Simulation summary

Crystal	Space group	System	Theory	Cell volume per atom [Å^3/atom]	lab value
RbNaBr$_2$	P4/nmm, No. 129	-	HSE	38	-
NbTiGe	I4/mmm, No. 139	-	HSE	16	-
Na$_3$ScCl$_6$	R-3, No. 148	-	LDA	23	-
alpha-germanium monoselenide	-	ε_[010] = +0.5%, uniaxial	rVV10	25	unstrained GeSe (Pnma): volume = 22.91 Å³/atom (diffraction)
CdPtAl$_5$	P4/mmm, No. 123	-	r²SCAN	18	-
InGa$_3$AsSb$_3$	R3m, No. 160	(0001) plane strained biaxially by -1.5%	LDA	27	-
In$_2$Ga$_3$N$_3$As$_2$	R3m, No. 160	-	GGA-PBEsol	17	-
TbRu2B2	I4/mmm, tetragonal	-	HSE	15	-